Calculated properties

vdW-DF2 run on Bi2SbS [No. 166] (remark: without LO-TO splitting) finished: highest phonon wavenumber at q = 0 (without LO–TO splitting) = 141 cm⁻¹
PET-MAD-S 1.6 (machine-learned potential) run on bct Si [No. 139] finished: atomic volume = 21.3 Å3/atom; vs observed: Si (Fd-3m): volume 20.02 Å³/atom (diffraction)
DFT-r2SCAN run on α-WSnO4, under biaxial strain of +1% in the (001) plane (remark: without LO-TO splitting) finished: highest phonon wavenumber at q = 0 (without LO–TO splitting) = 972 cm⁻¹; vs observed: unstrained WSnO4 (Pnna): highest zone-centre phonon 778 cm⁻¹ (powder, micro-Raman spectroscopy)
PET-OMat-S (machine-learned potential) run on Ni2CuSn [P63/mmc] finished: shear modulus (VRH average) = 26.12 GPa, VRH Young's modulus = 73.53 GPa, stiffness matrix element C11 = 200.8 GPa, stiffness matrix element C12 = 145.4 GPa, stiffness matrix element C13 = 66.07 GPa, stiffness matrix element C33 = 236.7 GPa
DFT-PBEsol run on Rb3TaS2Se2 [No. 42] finished: calculated bandgap energy = 2.35 eV
DFT-r2SCAN run on Be2Mg2Se3Te [No. 160], uniaxially strained by -2% along [1-100] finished: ε(0) = 8.5
EAM (force field) run on TaNi5 [F-43m], -2.4% uniaxial strain along [111] finished: atomic volume = 11.7 Å3/atom
G0W0+BSE run on C2HgN2S2 [No. 14] finished: Eb (lowest direct exciton) = 1.247 eV, EX (lowest bright state) = 4.168 eV, real part of the complex refractive index at 589 nm with excitonic effects = 1.963
DFT-PBEsol run on K2OsO2Br3Cl [No. 42] finished: highest zone-center phonon frequency of the computed cell = 919.9 cm⁻¹
N12 run on KZn2BO3Cl2 [No. 155] finished: atomic volume = 20.8 Å3/atom
HSE12s run on MoRu3Ge2 [No. 123] finished: electronic DOS in a window of about ±0.2 eV centered on the Fermi energy = 0.375 states/eV per atom, shear modulus (VRH average) = 99.21 GPa, VRH Young's modulus = 267.0 GPa, stiffness matrix element C11 = 505.4 GPa, stiffness matrix element C12 = 144.3 GPa, stiffness matrix element C13 = 211.1 GPa
DFT-PBEsol run on V2O [No. 164] finished: atomic volume = 10.2 Å3/atom
HISS run on Y3PdZn2 [No. 123] finished: atomic volume = 22.6 Å3/atom
DFT-r2SCAN run on Mg2PN3 [Cmc21], +0.5% uniaxial strain along [001] finished: calculated bandgap energy = 4.30 eV; vs observed: unstrained Mg2PN3 (Cmc21): optical gap 5.0 eV (at an unstated temperature, by diffuse reflectance spectroscopy)
PET-OMat-S (machine-learned potential) run on LaIr3Ni2 [No. 191] finished: atomic volume = 16.5 Å3/atom
vdW-DF run on Pt3ZnGa2 [No. 123] finished: electronic DOS in a window of about ±0.2 eV centered on the Fermi energy = 0.290 states/eV per atom